We ran r2SCAN on Al6AsN5 (space group P31m) and found that its average lattice thermal conductivity at 300 K is 50.33 W m-1 K-1, its phonon thermal conductivity κ_ph in the plane normal to c at 300 K is 48.48 W m-1 K-1, its κ_L along the c axis at 300 K is 54.04 W m-1 K-1 and its directionally averaged lattice thermal conductivity at 300 K without isotope scattering is 50.35 W m-1 K-1.

When scheelite-type ScVO4 (ε_biax = -1.5% in the (001) plane) is calculated with r2SCAN (remark: without LO-TO splitting), the top zone-centre optical mode is 856 cm-1. In the lab, unstrained ScVO4 (I41/a) shows a highest zone-centre phonon of 826.1 cm⁻¹ (powder, Raman).

We ran HSE06 on B5N3As2 (space group Amm2) and found that its formation energy from the elements is -0.29 eV/atom.

We ran PBEsol on Nb2W3 (space group R-3m) and found that its minimum optical phonon frequency ω_min at the Γ point (imaginary modes negative) is 159.7 cm-1.

When Tl3BiS4 (space group I4/mmm) is calculated with LDA, the C33 is 81.65 GPa, the C44 is 13.27 GPa, the VRH Poisson's ratio is 0.359, the longitudinal acoustic velocity (polycrystalline average) is 3.196 km s⁻¹, the transverse wave speed c_T in a polycrystalline solid is 1.499 km s⁻¹ and the Debye characteristic temperature from elastic data is 174.2 K.

We ran LDA on ordered Mg0.5Zn0.5O (space group P-6m2) (P = 3 GPa) and found that its mean atomic volume is 10.8 A^3/atom.

When Mg4AuCu (space group I422) is calculated with r²SCAN+SOC, the density of electronic states g(E) within roughly 0.2 eV on either side of the Fermi level is 0.330 states/eV per atom.

We ran TPSS on Hf4GaSi (space group I422) and found that its density of electronic states g(E) within roughly 0.4 eV on either side of the Fermi level is 0.800 states/eV per atom.

We ran r2SCAN on monoclinic Cu2GeS3 (space group Cc) (+1.5% biaxial strain in the (010) plane) and found that its cell length a is 6.519 Å, its b is 11.09 Å, its c-axis lattice parameter is 6.540 Å, its theoretical density is 4.396 g/cm^3, its average nearest-neighbour interatomic distance is 2.258 Å and its minimum first-shell distance around S is 2.217 Å. In experiments on Cu2GeS3 (Cc), a = 5.3 Å (on the paper's own axes). In experiments on unstrained Cu2GeS3 (Cc), the density is 4.36 g/cm³.

We ran PBEsol on BaSrMoWO8 (space group I-4m2) and found that its average electron effective mass is 1.21 m_e.

When GaPS2Se2 (space group P1) is calculated with HISS, the theoretical electronic band gap is 3.28 eV.

When Nb2MoNi (space group P4/mmm) is calculated with r²SCAN-L, the mean atomic volume is 15.7 A^3/atom.

We ran r2SCAN on CsRbCd2Bi2 (space group P4mm) and found that its density of electronic states g(E) within roughly 0.2 eV on either side of the Fermi level is 0.090 states/eV per atom.

We ran r2SCAN on Pd10CdIn (space group C2/m) and found that its maximum zone-centre phonon frequency ω_max of the modelled cell is 211.4 cm-1 and its formation energy referenced to the Cmmm phases of Pd5In and Pd5Cd is -2.840 meV atom⁻¹.

When IrInO4 (space group I4_1md) is calculated with r2SCAN, the theoretical density is 8.764 g/cm^3, the average nearest-neighbour interatomic distance is 1.956 Å, the cell length a is 6.566 Å, the c-axis lattice parameter is 6.522 Å and the mean bond length between the In site and its 6 nearest neighbours is 2.127 Å.

We ran optB88-vdW on ScGaSe2O6F2 (space group Pm) (remark: doubtful) and found that its hole effective mass (harmonic mean over directions) is 2.215 m_e.